Simulation summary

compound & space group & system & experimental value & method & V/N [Å³/atom] \\
\hline
orthorhombic Sb$_2$Te$_5$ & Fdd2, #43 & - & - & HSE06 hybrid DFT & 46.2 \\
monoclinic ordered Ga$_{0.75}$Al$_{0.25}$Sb$_{0.75}$As$_{0.25}$ & Pm, #6 & - & - & PET-OMat-S (machine-learned potential) & 28.5 \\
chalcopyrite CuGaSe2 & I-42d & - & volume 21.76 Å³/atom (293 K, diffraction) & r2SCAN meta-GGA & 21.8 \\
trigonal CaMg$_5$As$_4$ & P$\bar{3}$m1, #164 & under biaxial strain of -1.5% in the (10$\bar{1}$0) plane & - & MACE-MPA-0 (machine-learned potential) & 22.4 \\
β-TeO$_3$ & - & under biaxial strain of -1.5% in the (11$\bar{2}$0) plane & unstrained TeO3 (R-3c): volume 11.35 Å³/atom (diffraction) & MACE-MPA-0 (machine-learned potential) & 11.9 \\
rhombohedral Hf$_2$PdN & R3m, #160 & - & - & DFT (PBEsol) & 14.8 \\
wurtzite BeTe & - & - & - & DFT (PBEsol) & 22.0 \\
tetragonal Cu$_4$P & I4/m, #87 & - & - & HSE12 & 12.1 \\
monoclinic ordered Cu$_2$Sn$_{0.5}$Si$_{0.5}$S$_3$ & Cm, #8 & - & - & PET-OMat-S (machine-learned potential) & 19.1 \\
InCdSb & P63mc & - & - & HSE06 hybrid DFT & 28.0 \\
orthorhombic CaLaIrNi & Amm2, #38 & - & - & DFT (PBEsol) & 22.1 \\
orthorhombic ordered Cd$_{0.6}$Zn$_{0.4}$Se$_{0.4}$Te$_{0.6}$ & Imm2, #44 & under biaxial strain of -1% in the (010) plane & - & HSE06 hybrid DFT & 29.7 \\